{"formula": "HfAuAgZn", "sg": "#216", "case": "on the lattice of HfAuCuZn", "xc": "PBEsol", "computed VBM–CBM gap [eV]": 0.00}
{"formula": "Pt3TeS4Se", "sg": "#146", "xc": "HSE06+D3(BJ)", "computed VBM–CBM gap [eV]": 0.54}
{"formula": "WSe3", "sg": "Im-3", "case": "-3% biaxial strain in the (001) plane", "xc": "HSE06", "computed VBM–CBM gap [eV]": 0.00}
{"formula": "CaCu2As2", "sg": "#164", "xc": "HSE06", "computed VBM–CBM gap [eV]": 0.00}
{"formula": "chalcopyrite BeSnAs2", "sg": "#122", "xc": "HISS", "computed VBM–CBM gap [eV]": 1.65}
{"formula": "BaCdAsH", "sg": "#129", "case": "on the lattice of BaMgAsH", "xc": "PBEsol", "computed VBM–CBM gap [eV]": 0.78}
{"formula": "SbInS3", "sg": "#161", "xc": "DD-r2SCANH", "computed VBM–CBM gap [eV]": 1.95}
{"formula": "CaYPt2", "sg": "#38", "xc": "PBEsol", "computed VBM–CBM gap [eV]": 0.00}
{"formula": "Ti2O", "sg": "Cmcm", "xc": "HSE06", "computed VBM–CBM gap [eV]": 0.00}
{"formula": "Ti2Ge3C5", "sg": "#156", "case": "on the lattice of Ti2Si3C5", "xc": "DD-r2SCANH", "computed VBM–CBM gap [eV]": 1.60}
{"formula": "Ni4N", "sg": "#221", "case": "-1.6% biaxial strain in the (001) plane", "xc": "r2SCAN", "computed VBM–CBM gap [eV]": 0.00}
{"formula": "chalcopyrite MgSiAs2", "xc": "MN12-L", "computed VBM–CBM gap [eV]": 1.47, "observed": "band gap = 1.83 eV"}
{"formula": "InBNP", "sg": "P3m1", "case": "at 10 GPa", "xc": "HSE06", "computed VBM–CBM gap [eV]": 0.88}
{"formula": "Au2AgZn", "sg": "#123", "case": "at 6 GPa", "xc": "BLYP", "computed VBM–CBM gap [eV]": 0.00}
{"formula": "BiSb3", "sg": "R-3m", "xc": "HSE06", "computed VBM–CBM gap [eV]": 0.00}
{"formula": "Ti3S5Se", "sg": "#8", "case": "on the lattice of Ge3S5Se", "xc": "HISS+SOC", "computed VBM–CBM gap [eV]": 0.71}
{"formula": "La2LuSnN", "sg": "P4/mmm", "xc": "HSE06", "computed VBM–CBM gap [eV]": 0.00}
{"formula": "Bi2O2S", "sg": "#164", "case": "+2% biaxial strain in the (0001) plane, other dimensions held", "xc": "DD-r2SCANH", "computed VBM–CBM gap [eV]": 2.35}
{"formula": "Hf2VSe4Te2", "sg": "#156", "xc": "N12-SX", "computed VBM–CBM gap [eV]": 0.00}
{"formula": "CsRbAu2Te2Se4", "sg": "#5", "xc": "rev-vdW-DF2", "computed VBM–CBM gap [eV]": 1.02}
{"formula": "BaGa2Ge2", "sg": "I4/mmm", "xc": "HISS+SOC", "computed VBM–CBM gap [eV]": 0.00}
{"formula": "RbNaS", "sg": "#187", "xc": "r2SCANh", "computed VBM–CBM gap [eV]": 2.92}
{"formula": "SrTiF6", "sg": "#166", "case": "-2.25% biaxial strain in the (0001) plane", "xc": "HISS", "computed VBM–CBM gap [eV]": 7.52}
{"formula": "Au5BiF8", "sg": "#12", "xc": "HSE12s+SOC", "computed VBM–CBM gap [eV]": 1.49}